Mg2Hg2SeTe3 (Pmm2)
functional: DFT-PBE
density: 5.604 g/cm³
mean distance to the nearest neighbour: 2.749 Å
lattice constant a: 4.596 Å
lattice constant b: 9.202 Å
lattice constant c: 6.387 Å
mean distance from the Mg site to its 4 nearest neighbours: 2.766 Å

CuTaO3 (Cmcm)
functional: DFT-PBE
remark: doubtful
density: 5.831 g/cm³
lattice constant a: 8.041 Å
mean distance from the Cu site to its 4 nearest neighbours: 2.305 Å

Ba2STe (R-3m)
functional: DFT-PBEsol
density: 4.950 g/cm³
mean distance to the nearest neighbour: 3.266 Å
lattice constant a: 4.673 Å
lattice constant c: 23.12 Å
mean distance from the Ba site to its 6 nearest neighbours: 3.318 Å

GaIn3N4 (P-43m)
functional: DFT-PBE
density: 6.549 g/cm³
mean distance to the nearest neighbour: 2.067 Å
lattice constant a: 4.922 Å
mean distance from the In site to its 4 nearest neighbours: 2.178 Å

TaVSe5 (I4mm), at a pressure of 8 GPa
functional: DFT-PBEsol
density: 6.761 g/cm³
mean distance to the nearest neighbour: 2.331 Å
shortest distance from Ta to its first shell of neighbours: 2.406 Å
longest distance from Ta to its first shell of neighbours: 2.538 Å
change in volume: -39.11 %

cubic double perovskite Sr2AlSbO6
functional: DFT-PBE
density: 5.746 g/cm³
mean distance to the nearest neighbour: 2.109 Å
lattice constant a: 7.859 Å
mean distance from the Sb site to its 6 nearest neighbours: 1.996 Å

YLuSc8Ga2N12 (C2/m)
functional: DFT-r2SCAN
density: 5.556 g/cm³
mean distance to the nearest neighbour: 2.222 Å
lattice constant a: 9.087 Å
lattice constant b: 9.080 Å
lattice constant c: 7.118 Å
β of the conventional cell: 108.6 °

GaB5N6 (P-62m)
functional: r²SCAN+D3(BJ)
density: 3.007 g/cm³
mean distance to the nearest neighbour: 1.487 Å
lattice constant a: 4.532 Å
lattice constant c: 6.451 Å
mean distance from the Ga site to its 3 nearest neighbours: 1.757 Å

cupric oxide (P4/nmm)
functional: rev-vdW-DF2
density: 5.588 g/cm³
mean distance to the nearest neighbour: 1.946 Å
lattice constant a: 3.840 Å
lattice constant c: 3.207 Å
mean distance from the Cu site to its 4 nearest neighbours: 1.946 Å
measured: CuO (C2/c): density 6.45 g/cm³ (298 K)

HfZrF8 (P2)
functional: PBE+D3(BJ)
density: 5.637 g/cm³
mean distance to the nearest neighbour: 2.119 Å
lattice constant a: 4.986 Å
lattice constant b: 4.974 Å
lattice constant c: 5.538 Å
mean distance from the F site to its first shell of neighbours: 2.123 Å

B2 CoHf
functional: DFT-PBE
density: 12.39 g/cm³
mean distance to the nearest neighbour: 2.745 Å
lattice constant a: 3.169 Å
mean distance from the Hf site to its 8 nearest neighbours: 2.745 Å
measured: a = 3.164 Å (diffraction)

CsKAgScCl6 (F-43m)
functional: DFT-r2SCAN
density: 3.187 g/cm³
mean distance to the nearest neighbour: 2.748 Å
lattice constant a: 10.39 Å
mean distance from the Sc site to its 6 nearest neighbours: 2.490 Å

Mg2HfZrO6 (P4/mmm)
functional: DFT-PBEsol
density: 5.161 g/cm³
mean distance to the nearest neighbour: 2.187 Å
lattice constant a: 4.054 Å
lattice constant c: 8.112 Å
mean distance from the Mg site to its 12 nearest neighbours: 2.867 Å

Na5LiTe6 (P-62m)
functional: DFT-PBEsol
density: 4.055 g/cm³
mean distance to the nearest neighbour: 3.081 Å
lattice constant a: 8.287 Å
lattice constant c: 6.111 Å
mean distance from the Te site to its first shell of neighbours: 3.005 Å

ScYAl2O6 (I-42m)
functional: DFT-PBEsol
density: 4.885 g/cm³
mean distance to the nearest neighbour: 1.935 Å
lattice constant a: 5.142 Å
lattice constant c: 7.297 Å
mean distance from the Sc site to its 12 nearest neighbours: 2.585 Å

Ba2CaMoO6 (Fm-3m), under biaxial strain of -1.5% in the (001) plane
functional: DFT-PBE
density: 5.689 g/cm³
mean distance to the nearest neighbour: 2.163 Å
shortest distance from Ba to its first shell of neighbours: 2.950 Å
longest distance from Ba to its first shell of neighbours: 2.985 Å
strain normal to the (001) plane: 0.861 %

Mn6GaPdN2 (Fm-3m)
functional: DFT (LDA)
density: 8.815 g/cm³
mean distance to the nearest neighbour: 1.998 Å
lattice constant a: 7.382 Å
mean distance from the Pd site to its 12 nearest neighbours: 2.610 Å

perovskite RbMnF3 (Pm-3m)
functional: DFT-PBE
remark: not the ground state
density: 4.124 g/cm³
mean distance to the nearest neighbour: 2.328 Å
lattice constant a: 4.300 Å
mean distance from the Rb site to its 12 nearest neighbours: 3.040 Å
measured: density 4.356 g/cm³ (single crystal), a = 4.25 Å (cubic, X-ray diffraction)

Bi3InSe3Te3 (R3m)
functional: PBE+D3(BJ)
density: 7.532 g/cm³
mean distance to the nearest neighbour: 2.959 Å
lattice constant a: 4.243 Å
lattice constant c: 57.76 Å
mean distance from the In site to its 6 nearest neighbours: 3.006 Å

InAu2Sb3 (P3m1)
functional: DFT-r2SCAN
density: 8.095 g/cm³
mean distance to the nearest neighbour: 2.722 Å
lattice constant a: 4.538 Å
lattice constant c: 20.11 Å
mean distance from the Au site to its 4 nearest neighbours: 2.733 Å

GaTaO4 (I41/amd)
functional: DFT-PBEsol
density: 7.905 g/cm³
mean distance to the nearest neighbour: 1.844 Å
lattice constant a: 6.427 Å
lattice constant c: 6.401 Å
mean distance from the Ga site to its 4 nearest neighbours: 1.810 Å

CaIrO3-type gallium oxide
functional: DFT-PBEsol
density: 6.715 g/cm³
mean distance to the nearest neighbour: 1.961 Å
lattice constant a: 2.794 Å
lattice constant b: 9.288 Å
lattice constant c: 7.146 Å
shortest distance from Ga to another atom: 1.948 Å
measured: Ga2O3 (alpha, R-3c): density 6.44 g/cm³

WTi3SSe7 (P3m1)
functional: rev-vdW-DF2
density: 5.957 g/cm³
mean distance to the nearest neighbour: 2.540 Å
lattice constant a: 3.410 Å
lattice constant c: 25.26 Å
mean distance from the Ti site to its 6 nearest neighbours: 2.541 Å

InAlSb2 (P3m1), P3m1 configuration, 17% heteroatomic pairs
functional: DFT-PBEsol
density: 5.014 g/cm³
mean distance to the nearest neighbour: 2.721 Å
lattice constant a: 4.485 Å
lattice constant c: 21.97 Å

Zr3TeSe3S2 (R3)
functional: DFT-PBEsol
density: 5.133 g/cm³
mean distance to the nearest neighbour: 2.624 Å
lattice constant a: 6.450 Å
lattice constant c: 18.92 Å
mean distance from the Zr site to its 6 nearest neighbours: 2.670 Å

Si4GeC3 (P-43m), under biaxial strain of -2% in the (001) plane
functional: DFT-PBE
density: 3.662 g/cm³
mean distance to the nearest neighbour: 1.986 Å
shortest distance from C to its first shell of neighbours: 1.954 Å
longest distance from C to its first shell of neighbours: 1.964 Å
strain normal to the (001) plane: 1.428 %

potassium hexabromoselenate (Fm-3m), ε_[110] = -0.5%, uniaxial
functional: DFT-r2SCAN
density: 3.671 g/cm³
mean distance to the nearest neighbour: 2.825 Å
shortest distance from K to its first shell of neighbours: 3.691 Å
longest distance from K to its first shell of neighbours: 3.711 Å
mean transverse strain: 0.133 %

NiAs-type vanadium monosulfide
functional: DFT-r2SCAN
density: 5.199 g/cm³
mean distance to the nearest neighbour: 2.380 Å
lattice constant a: 3.177 Å
lattice constant c: 6.064 Å
mean distance from the V site to its 6 nearest neighbours: 2.380 Å
measured: density 4.89 g/cm³ (hexagonal, theoretical density), a = 3.33, c = 5.82 Å (NiAs type)

NbVSiGe (Pmmm)
functional: DFT-PBE
density: 6.673 g/cm³
mean distance to the nearest neighbour: 2.589 Å
lattice constant a: 3.454 Å
lattice constant b: 3.859 Å
lattice constant c: 4.567 Å
mean distance from the V site to its 12 nearest neighbours: 2.814 Å

Sb2RuAlO6 (C2/m)
functional: DFT-PBEsol
density: 6.668 g/cm³
mean distance to the nearest neighbour: 1.939 Å
lattice constant a: 5.794 Å
lattice constant b: 5.311 Å
lattice constant c: 7.577 Å
β of the conventional cell: 92.75 °

Al4AsSb3 (P-43m)
functional: DFT-PBEsol
density: 4.138 g/cm³
mean distance to the nearest neighbour: 2.563 Å
lattice constant a: 6.037 Å
mean distance from the Al site to its 4 nearest neighbours: 2.615 Å

Ir3Ni3GeSi2 (P-6)
functional: DFT-PBE
density: 12.68 g/cm³
mean distance to the nearest neighbour: 2.351 Å
lattice constant a: 6.011 Å
lattice constant c: 3.689 Å
mean distance from the Ir site to its 11 nearest neighbours: 2.696 Å